Computed values

## Hg<sub>5</sub>Zn<sub>2</sub>Se<sub>3</sub>Te<sub>4</sub> in R3m, No. 160, on the lattice of Cd5Zn2Se3Te4
HSE06 results
calculated electronic band gap: 0.0 eV

## Ga<sub>4</sub>AlAs<sub>5</sub> in I-4, No. 82, +1.5% biaxial strain in the (001) plane, other dimensions held
HSE06@PBE results
calculated electronic band gap: 1.2 eV
experimental value: Al0.2Ga0.8As (alloy, F-43m): band gap = 1.76 eV (film, low temperature, -400 mV bias, photocurrent onset)

## LaCo4B in P6/mmm, spins ferromagnetic
PBEsol results
calculated electronic band gap: 0.0 eV

## palmierite-type Ba<sub>3</sub>V<sub>2</sub>O<sub>8</sub>
r2SCANh results
calculated electronic band gap: 5.2 eV
experimental value: band gap = 3.8 eV (powder, diffuse reflectance)

## Ga<sub>3</sub>Al<sub>5</sub>As<sub>8</sub> in Cm, No. 8, Cm order with 50% unlike pairs
r2SCAN results
calculated electronic band gap: 1.5 eV

## TaNi in Pmma
HSEsol+SOC results
calculated electronic band gap: 0.0 eV

## C<sub>10</sub>H<sub>8</sub>N<sub>2</sub> in P2<sub>1</sub>/c, No. 14
HSE06+D3 results
calculated electronic band gap: 4.2 eV

## C<sub>3</sub>H<sub>7</sub>PO<sub>2</sub> in P-1, No. 2, at 4 GPa
r2SCAN+D3(BJ) results
calculated electronic band gap: 4.1 eV

## ZrIrNiSn in R3m, No. 160, +2.4% uniaxial strain along [11-20]
HSE06 results
calculated electronic band gap: 0.0 eV

## WCoNi<sub>2</sub>Ge<sub>2</sub> in P4mm, No. 99, on the lattice of WPdNi2Ge2
HSE06 results
calculated electronic band gap: 0.0 eV

## Ga4C3 in R-3m, on the lattice of Al4C3
PBEsol results
calculated electronic band gap: 0.6 eV

## Nb<sub>3</sub>Ru<sub>4</sub>Zn in R-3m, No. 166
HSE06 results
calculated electronic band gap: 0.0 eV

## Mg<sub>2</sub>AsBiO<sub>6</sub> in R3, No. 146, on the lattice of Mg2ScBiO6
HSEsol results
calculated electronic band gap: 3.7 eV

## RuGaCl6 in R-3, +1.5% biaxial strain in the (0001) plane
HSE06 results
calculated electronic band gap: 1.7 eV

## BaLiBi in P6<sub>3</sub>/mmc, No. 194
rMGGAC results
calculated electronic band gap: 1.2 eV

## ScCrO<sub>4</sub> in I4<sub>1</sub>/amd, No. 141, spins alternating (001) planes
PBEsol results
calculated electronic band gap: 0.0 eV

## TiIrRhIn in I-4m2
HSE06 results
calculated electronic band gap: 0.0 eV

## K<sub>2</sub>CdSiTe<sub>4</sub> in Fmm2, No. 42, +1.5% biaxial strain in the (010) plane
DD-PBE0+SOC results
calculated electronic band gap: 1.4 eV

## blue gold (AuIn<sub>2</sub>), -1.5% biaxial strain in the (110) plane
r2SCAN results
calculated electronic band gap: 0.0 eV
experimental value: unstrained AuIn2 (Fm-3m): band gap = 0 eV (a metal, no gap)

## Ag<sub>2</sub>AlInSTe<sub>3</sub> in P1, No. 1
SOGGA11-X results
calculated electronic band gap: 3.2 eV

## Mg<sub>6</sub>Te<sub>5</sub>Se in C2/m, No. 12
DD-RSH-CAM results
calculated electronic band gap: 1.2 eV

## Hf2TiMo9 in Immm
TM results
calculated electronic band gap: 0.0 eV

## Al6N2P3As in P3m1
LDA results
calculated electronic band gap: 0.0 eV

## MgZrCu in P4/nmm, No. 129
HSE06 results
calculated electronic band gap: 0.0 eV

## TaFe<sub>4</sub>Cd in F-43m, No. 216
SOGGA11 results
calculated electronic band gap: 0.0 eV

## Rb<sub>2</sub>BaIrO<sub>4</sub> in P-4m2, No. 115
r2SCAN results
calculated electronic band gap: 1.0 eV

## MoTiSSe<sub>3</sub> in Pm, No. 6, on the lattice of HfTiSSe3
rev-vdW-DF2 results
calculated electronic band gap: 0.0 eV

## V2P in Pnma
OFR2 results
calculated electronic band gap: 0.0 eV

## Mo3B4 in Immm, on the lattice of Cr3B4
r2SCAN+rVV10 results
calculated electronic band gap: 0.0 eV

## V<sub>3</sub>Co<sub>2</sub> in C2/c, No. 15, on the lattice of Mn3Co2
HSE06 results
calculated electronic band gap: 0.0 eV

## Cs<sub>2</sub>AuBi in Cmcm, No. 63
DD-RSH-CAM results
calculated electronic band gap: 1.4 eV

## C6H10Cl4N4Sn in P-1
HISS results
calculated electronic band gap: 2.7 eV